Calculated properties

ScGaO3 [#161]
functional: GW (G0W0@PBEsol)
calculated VBM–CBM gap: 5.65 eV

Ge2SSe, 2D slab
functional: HSE06@PBE
calculated VBM–CBM gap: 1.53 eV

Sc3BAlN5 [#8]
functional: PBEsol
calculated VBM–CBM gap: 0.71 eV

WMoO6 [#25], ε_biax = +0.5% in the (010) plane
functional: PBE
calculated VBM–CBM gap: 0.21 eV

rocksalt cadmium sulfide [#225]
functional: HSE06
calculated VBM–CBM gap: 0.87 eV
observed: CdS (phase not stated): band gap = 2.4 eV (bulk crystal)

Ga2BAs2Sb [#8]
functional: PW91
calculated VBM–CBM gap: 0.00 eV

AgF [Pm-3m], +2% biaxial strain in the (001) plane
functional: PBE
calculated VBM–CBM gap: 0.00 eV
observed: unstrained AgF (Fm-3m): band gap = 2.8 eV

Hf2TiCN2 [#107], ε_biax = +1% in the (001) plane
functional: PBEsol
calculated VBM–CBM gap: 0.00 eV

cobalt(II) bromide, 2D slab, uniaxially strained by +1.6% along a shortest lattice vector
functional: optB88-vdW
calculated VBM–CBM gap: 0.00 eV

magnesium germanium nitride [#156]
functional: LDA
calculated VBM–CBM gap: 0.15 eV
observed: MgGeN2 (Pna21): band gap = 4.28 eV (film, optical transmittance)

GaAl3As4 [#38], ε_biax = +1.2% in the (100) plane
functional: HSE06@PBE
calculated VBM–CBM gap: 1.72 eV
observed: unstrained Ga0.25Al0.75As (alloy, F-43m): band gap = 2.0 eV (300 K, indirect, Schottky barrier photoresponse)

TiSnSe4 [#156], ε_biax = +1% in the (0001) plane
functional: LDA
calculated VBM–CBM gap: 0.00 eV